In the lab, Fe3Ge (Fm-3m) shows a saturation moment per atom of 1.323 μB (saturation magnetisation). According to r2SCAN, D03 Fe3Ge (remark: doubtful) has a net magnetization of 1.8 μB per atom.
At the WC level, LaBiTiAlO6 [R3] shows a net magnetization of 0.1 μB per atom.
According to r2SCAN, Cr2RhAu5 [I4/mmm] has a net magnetization of 1.0 μB per atom.
According to HSE06, Co8Pd [I4/mmm, no. 139] (+3% biaxial strain in the (001) plane, other dimensions held) (remark: doubtful: it relaxed to a cell whose proportions differ from the given one's by over 8%) has a net magnetization of 1.9 μB per atom.